Calculations on rhombohedral V₂O₃ with r2SCAN+rVV10 (remark: doubtful: it includes the strain energy of another functional's geometry) yield a formation energy of -2.68 eV/atom. In experiments on it, the formation enthalpy is -1219.4 kJ/mol (298 K).

Calculations on Eu2ZnSe3 in I4/mmm with rev-vdW-DF2 yield a magnetic moment of 2.25 μB/atom.

Calculations on ordered Si₀.₅Ge₀.₁₂₅Sn₀.₃₇₅ in P2, no. 3 with PBEsol yield a volume of 25.3 Å³/atom.

With SevenNet-0 (machine-learned potential), we obtain for ordered Hf₀.₅Ti₀.₅VSi₄ in Cm, no. 8 (remark: doubtful: it relaxed to a cell whose proportions differ from the given one's by over 8%) a shear modulus (Hill average) of 33.37 GPa, a Young's modulus (Hill average) of 92.14 GPa, a Poisson's ratio (Hill average) of 0.380, a longitudinal speed of sound in a polycrystal of 5.657 km/s, a transverse speed of sound in a polycrystal of 2.486 km/s and an elastic Debye temperature of 345.3 K.

Calculations on the tantalum tungsten silicide Ta₂WSi₆ in C222, no. 21 with PBE yield a density of states within about 0.2 eV of the Fermi level of 0.281 states/eV per atom.

Calculations on a 2D sheet of tungsten selenide WSe₂ (+3% uniaxial strain in its plane, at right angles to a shortest lattice vector) with r2SCAN yield a work function of 5.05 eV.

With PBE+U, we obtain for BaSr3V4O12 in P4/mmm a lattice constant a of 3.935 Å and a lattice constant c of 15.71 Å.

Calculations on WMo3N2 in Imm2 with LDA yield a density of states within about 0.2 eV of the Fermi level of 0.556 states/eV per atom.

With PBE, we obtain for Pb2ZrTiO6 in Pmm2 (remark: doubtful) a hole mass (harmonic mean over directions) of 0.567 m_e.

With PBE, we obtain for a 2D sheet of ordered Sb₂Se₁.₅Te₁.₅ (+2.25% uniaxial strain along a shortest lattice vector) a calculated smallest direct gap of 0.828 eV.

Calculations on Cu1 La1 O1 Se1 in P4/nmm, no. 129 (-2% biaxial strain in the (110) plane) with PBE yield a lattice constant a of 4.071 Å, a lattice constant c of 8.666 Å, a density of 6.881 g/cm³, a mean distance to the nearest neighbour of 2.445 Å, a shortest distance from Se to its first shell of neighbours of 2.511 Å and a longest distance from Se to its first shell of neighbours of 2.511 Å. In the lab, unstrained Cu1 La1 O1 Se1 (P4/nmm) shows a = 4.067, c = 8.797 Å (powder, X-ray diffraction).

With PBEsol, we obtain for the tantalum niobium bismuth oxide TaNb₂BiO₁₀ in P-4, no. 81 a calculated band gap of 0.52 eV.

With PBE, we obtain for the chromium iron arsenide CrFe₄As₂ in P4₂/mnm, no. 136 a volume of 13.1 Å³/atom.

Calculations on the gold nickel selenide AuNiSe₂ in Amm2, no. 38 (at 6 GPa) with LAK (remark: doubtful: it relaxed to a cell whose proportions differ from the given one's by over 8%) yield a calculated band gap of 0.00 eV.

Calculations on Ge3 O8 Ti1 in C2/m, no. 12 with PBE yield a volume of 10.0 Å³/atom.

With HSE06@PBE, we obtain for rutile SnO2 in P42/mnm a calculated smallest direct gap of 2.718 eV. In the lab, it shows a band gap of 3.5 eV (rutile).

Calculations on the Y-Ga-Sn compound YGaSn in P-62m, no. 189 with PET-OMAD-S (machine-learned potential) (remark: without LO-TO splitting) yield a highest zone-center phonon of 185 cm-1.

With PBEsol, we obtain for the La-Sc-In compound La₂ScIn₉ in P-3m1, no. 164 a formation energy of -0.46 eV/atom.

Calculations on the strontium hafnium oxide SrHfO₃ in P6₃/mmc, no. 194 with PBEsol yield a density of 7.256 g/cm³, a mean distance to the nearest neighbour of 2.161 Å, a lattice constant a of 5.845 Å, a lattice constant c of 14.58 Å and a mean distance from the Hf site to its 6 nearest neighbours of 2.069 Å. In experiments on SrHfO3 (perovskite), the density is 7.74 g/cm³ (from unit-cell volume).

With MACE-MPA-0 (machine-learned potential), we obtain for the titanium molybdenum nitride Ti₃MoN₂ in Imm2, no. 44 a volume of 12.5 Å³/atom.

Calculations on Ge5Si3 in P3m1 with RPBE (remark: doubtful: it includes the strain energy of another functional's geometry) yield a formation energy of 0.03 eV/atom.

Calculations on orthorhombic NaBF₄ (+0.5% biaxial strain in the (100) plane) with PBEsol yield a calculated smallest direct gap of 8.220 eV.

Calculations on hcp Pd in P6₃/mmc, no. 194 with r2SCAN yield an elastic constant C13 of 130.6 GPa, an elastic constant C33 of 272.3 GPa, an elastic constant C44 of 25.05 GPa, a Poisson's ratio (Hill average) of 0.422, a longitudinal speed of sound in a polycrystal of 4.370 km/s and a transverse speed of sound in a polycrystal of 1.605 km/s. Measurements on Pd (Fm-3m) find a longitudinal speed of sound of 4.68 km/s (polycrystal). Measurements on Pd (fcc, Fm-3m) find a Poisson's ratio of 0.39 (298 K, annealed) and a transverse speed of sound of 1900 m/s.

Calculations on delta-NbN with r2SCAN (remark: without LO-TO splitting) yield a highest zone-center phonon of 385 cm-1.

With Stillinger-Weber (force field), we obtain for the cadmium sulfide CdS in F-43m, no. 216 (on the lattice of CdSe) (remark: without LO-TO splitting) a highest zone-center phonon of 349 cm-1. As measured, CdS (F-43m) has a highest zone-centre phonon of 246 cm⁻¹ (film, 4.1 nm, 100 K, in situ resonant Raman).

Calculations on MgZnO2 in R-3m with revPBE (remark: doubtful: it includes the strain energy of another functional's geometry) yield an energy relative to the C2/m structure of 3.04 meV/atom.

With PET-OMat-S+D3(BJ) (machine-learned potential), we obtain for Al3 As2 Ga3 P1 Sb3 in P31c, no. 159 a bulk modulus of 61 GPa.

Calculations on CuNi3 in Pm-3m (at 4 GPa) with EAM (force field) yield a volume of 10.9 Å³/atom.

Calculations on zinc-blende SiGe in F-43m with PBEsol yield a lattice constant a of 5.539 Å, a density of 3.937 g/cm³, a mean distance to the nearest neighbour of 2.398 Å, a shortest distance from Ge to its first shell of neighbours of 2.398 Å and a longest distance from Ge to its first shell of neighbours of 2.398 Å.

Calculations on V5O12 in C2 with PBE yield a magnetic moment of 0.06 μB/atom.

With LDA, we obtain for the zinc titanium manganese oxide Zn₂TiMnO₆ in P4/mmm, no. 123 (remark: not the ground state) a magnetic moment of 0.30 μB/atom.

With r2SCAN, we obtain for the Pd-Co compound PdCo₅ in P-6m2, no. 187 a density of states within about 0.2 eV of the Fermi level of 0.837 states/eV per atom, a spin polarisation near the Fermi level of -67.71 % and a largest spin moment on one atom of 1.931 μB.